* orthorhombic BaCa2Sn4 (Immm, no. 71): MACE-MPA-0 (machine-learned potential) volume 32.9 Å³/atom
* C18H16N2O4 (P-1), at 1.5 GPa: r2SCAN+D3(BJ)-ATM volume 8.6 Å³/atom [measured: C18H16N2O4 (P-1) at ambient pressure: volume 9.92 Å³/atom (293 K, diffraction)]